DFT results

Task: estimate the hybrid DFT (HSE06) result for a neutral sulfur vacancy (site 1 of 2) in ordered GeS0.25Te0.75 (space group Cm) (supercell size: 32 atoms).
Answer: calculated widest gap in the density of states around E_F 0.653 eV and calculated HOMO-LUMO gap 0.653 eV

As measured, Ga2Te5 (I4/m) has a smallest direct gap of 1.36 eV (film, optical absorption corrected for scattering).
Q: What does DD-RSH-CAM give for Ga2Te5 (space group I4/m)?
A: The calculated widest gap in the density of states around E_F is 1.598 eV and the calculated HOMO-LUMO gap is 1.598 eV.

As measured, undoped CdSe (hexagonal, P63mc) has a band gap of 1.7 eV.
Q: What does hybrid DFT (HSE06) give for Ru substituting for Cd in CdSe (space group Fm-3m) (3.7% Ru) (remark: doubtful)?
A: The calculated widest gap in the density of states around E_F is 0.368 eV and the calculated HOMO-LUMO gap is 0.368 eV.

Task: estimate the HSEsol result for iodine replacing chlorine in MgO8Cl2 (space group P21/c) (substituted fraction x = 1/8).
Answer: calculated widest gap in the density of states around E_F 5.072 eV and calculated HOMO-LUMO gap 5.072 eV

Task: estimate the hybrid DFT (HSE06) result for ordered In0.6Ga0.4Sb (space group Cm).
Answer: calculated widest gap in the density of states around E_F 0.359 eV and calculated HOMO-LUMO gap 0.359 eV

Q: What does hybrid DFT (HSE06) give for a neutral oxygen vacancy (site 3 of 3) in BaCrSeO6 (space group C2) (supercell size: 27 atoms)?
A: The calculated widest gap in the density of states around E_F is 2.166 eV, the calculated HOMO-LUMO gap is 2.166 eV, the cell spin magnetic moment is 4 μ_B and the largest on-site spin moment is 2.024 μ_B.

Q: What does hybrid DFT (HSE06) give for C substituting for N (site 2 of 4) in Sc5Al3N8 (space group P2/m) (1 in 16)?
A: The calculated widest gap in the density of states around E_F is 0.876 eV and the calculated HOMO-LUMO gap is 0.000 eV.

As measured, undoped MgMoO4 (C2/m) has a band gap of 4.97 eV (single crystal, optical absorption edge).
Task: estimate the MS0 result for Hf substituting for Mo in wolframite-type MgMoO4 (space group P2/c) (1 in 4).
Answer: calculated widest gap in the density of states around E_F 1.926 eV and calculated HOMO-LUMO gap 0.665 eV